DFT results

| crystal | space group | case | theory | remark | result | experiment |
|---|---|---|---|---|---|---|
| wurtzite CdSe | - | - | r²SCAN | - | mass density 5.492 g/cm3; average nearest-neighbor distance 2.657 angstrom; cell length a 4.344 angstrom; unit-cell parameter c 7.084 angstrom; average distance from the Se site to its 4 nearest neighbors 2.659 angstrom | density 5684 kg/m³ (hexagonal, single crystal, 298 K), a = 6.05 Å |
| Sn<sub>3</sub>MoS<sub>8</sub> | P-6m2, no. 187 | - | r²SCAN+D3(BJ)-ATM+SOC | - | calculated band gap E<sub>g</sub> 0.0 eV | - |
| Ti2NbN3 | C2/m | C2/m order with 50% unlike pairs | rev-vdW-DF2 | doubtful: it includes the strain energy of another functional's geometry | E<sub>f</sub> -1.7 eV/atom | - |
| Ge-II | - | - | GGA-PBE | - | mean atomic volume 20 Å^3/atom | Ge (Fd-3m): volume 22.64 Å³/atom (298 K, diffraction) |
| KYS2 | R-3m | +3% biaxial strain in the (0001) plane | GGA-PBE | - | ε<sub>zz</sub> (z normal to the (0001) plane) -1.867 % | - |
| Ga3Al3N5P | P3m1 | - | PET-MAD-S 1.6 (machine-learned potential) | - | c<sub>44</sub> 84.59 GPa | - |
| rutile GeO2 | P42/mnm | -1.5% uniaxial strain along [001] | rigid-ion Morse (force field) | - | E(ε) − E(0) 3.216 meV atom⁻¹; σ (uniaxial, tension positive) -7.388 GPa | - |
| Ti<sub>2</sub>HfCN<sub>2</sub> | P3m1, no. 156 | (0001)-plane biaxial strain: +1.2% | GGA-PBE | - | density of states N(E) averaged over approximately E<sub>F</sub> ± 0.2 eV 0.355 states/eV per atom | - |
| NiTeSe | P3m1 | +2% uniaxial strain along [0001] | GGA-PBE | - | mean atomic volume 22 Å^3/atom | - |
| MnFe<sub>2</sub>Ni<sub>9</sub> | P4/mmm, no. 123 | - | GGA-PBE | - | net magnetic moment μ 1.2 Bohr magnetons per atom | - |
| TaBiS<sub>5</sub> | Pm, no. 6 | - | HSE | doubtful: the gap is so narrow that the bands may be crossed or inverted | calculated minimum direct band gap 0.112 eV | - |
| TiZr<sub>2</sub>Ta<sub>5</sub>Si<sub>4</sub> | Cmm2, no. 35 | uniaxially strained by -1% along [010] | GGA-PBEsol | - | density of states N(E) averaged over approximately E<sub>F</sub> ± 0.4 eV 0.587 states/eV per atom; E(ε) − E(0) 1.456 meV atom⁻¹; σ (uniaxial, tension positive) -3.005 GPa | - |
| La<sub>2</sub>MnSb<sub>4</sub> | P-4m2, no. 115 | sheared by +3.6% between the [100] and [001] axes | GGA-PBEsol | - | density of states N(E) averaged over approximately E<sub>F</sub> ± 0.4 eV 0.485 states/eV per atom; largest atomic spin magnetic moment 3.179 μB; E(ε) − E(0) 3.291 meV atom⁻¹; shearing stress 1.108 GPa | - |
| fluorite IrO<sub>2</sub> | Fm-3m, no. 225 | - | r²SCAN | - | mean atomic volume 10 Å^3/atom | IrO2 (P42/mnm): volume 10.68 Å³/atom (diffraction) |
| Ge2Si3C3Sn2 | R3m | - | LDA | doubtful | density of states N(E) averaged over approximately E<sub>F</sub> ± 0.2 eV 0.150 states/eV per atom | - |
| Mg3Zn5S8 | Pm | +2% biaxial strain in the (100) plane, other dimensions held | PET-OMAD-S (machine-learned potential) | - | E(ε) − E(0) 7.582 meV atom⁻¹; average in-plane normal stress (+ tensile, − compressive) 2.855 GPa | - |